Computed values

Within DFT (PBE), a 2D sheet of ordered AlSe0.5S0.5 (remark: without LO-TO splitting) is found to have an ω_max(Γ) of 469 cm-1.
Within GFN1-xTB (tight binding), cubic cadmium silver chloride (CdAg6Cl8) (Fm-3m, no. 225) (remark: without LO-TO splitting) is found to have an ω_max(Γ) of 236 cm-1.
ZrMoN2 (P-6m2) (+0.5% biaxial strain in the (0001) plane) was studied in vdW-DF-cx (remark: without LO-TO splitting), where its ω_max(Γ) equals 605 cm-1.
hexagonal TiSiC2 (P63mc, no. 186) was studied in SevenNet-0 (machine-learned potential) (remark: without LO-TO splitting), where its ω_max(Γ) equals 757 cm-1.
Within DFT-LDA, tetragonal indium gallium aluminum phosphide (InGaAl2P4) (P-4m2, no. 115) (remark: without LO-TO splitting) is found to have an ω_max(Γ) of 460 cm-1.
trigonal GaBPSb (P3m1, no. 156) (+1.6% biaxial (10-10) strain at constant perpendicular cell length) was studied in PET-MAD-S 1.6 (machine-learned potential) (remark: without LO-TO splitting), where its ω_max(Γ) equals 646 cm-1.
Within rigid-ion Morse (force field), triclinic ZnGe2O5 (P-1, no. 2) (remark: without LO-TO splitting) is found to have an ω_max(Γ) of 920 cm-1.
Within DFT (PBE), hexagonal KSrCO3F (P-6m2, no. 187) (remark: without LO-TO splitting) is found to have an ω_max(Γ) of 1400 cm-1.
Within DFT (r2SCAN), YAlBN3 (P3m1) (remark: without LO-TO splitting) is found to have an ω_max(Γ) of 1068 cm-1.
Within DFT (r2SCAN), C11b Hf2Cu (+2.4% [001] uniaxial strain) (remark: without LO-TO splitting) is found to have an ω_max(Γ) of 158 cm-1.
Within DFT (PBEsol), rhombohedral InSbNi2O6 (R3, no. 146) (remark: without LO-TO splitting) is found to have an ω_max(Γ) of 622 cm-1. Experiment gives it a highest zone-centre phonon of 702 cm⁻¹ (single crystal, 300 K, polarized Raman scattering).
Within DFT (PBE), monoclinic Sr2CP2Cl2 (C2/m, no. 12) (remark: without LO-TO splitting) is found to have an ω_max(Γ) of 1278 cm-1.
Within DFT (PBE), trigonal In3PAsSb (P3m1, no. 156) (remark: without LO-TO splitting) is found to have an ω_max(Γ) of 288 cm-1.
Within DFT (PBE), cubic ordered Sc0.25Ga0.75N (Pm-3m, no. 221) ((110) in-plane biaxial strain of +1.5%) (remark: without LO-TO splitting) is found to have an ω_max(Γ) of 550 cm-1.
cubic ordered Hf0.75Zr0.25N (Pm-3m, no. 221) was studied in PET-OMat-S (machine-learned potential) (remark: without LO-TO splitting), where its ω_max(Γ) equals 497 cm-1.
trigonal cobalt nickel silicide (Co2NiSi6) (P-3m1, no. 164) ((0001) in-plane biaxial strain of -2.4%) was studied in DFT (PBEsol) (remark: without LO-TO splitting), where its ω_max(Γ) equals 409 cm-1.